Computed values

BiThO6I (space group Pbca) by r²SCAN+D4 => density 8.31 g/cm³, energy above competing phases 14 meV/atom
LuO2H2Cl (space group P21/m) by r²SCAN+rVV10 => volume 11.2 Å³ per atom [measured: volume 11.46 Å³/atom (140 K, diffraction)]